First-principles data

ScP in P6$_3$/mmc was studied in SCAN, where its formation energy equals -1.7 eV/atom. In experiments on ScP (Fm-3m), the formation enthalpy is -343 kJ/mol (298 K, Knudsen effusion at 1767-2209 K). Within HSE06, δ-TaNO ((001) plane strained biaxially by -0.75%) is found to have a calculated smallest direct gap of 3.077 eV. As measured, unstrained TaNO (C2/m) has a smallest direct gap of 2.59 eV (powder, optical). Within LDA, VMoN in P31m (on the lattice of TiMoN) is found to have a density of states within about 0.2 eV of the Fermi level of 0.858 states/eV per atom. Within r2SCAN+rVV10, InAl$_6$P$_4$Sb$_3$ in Cm is found to have a calculated band gap of 0.6 eV.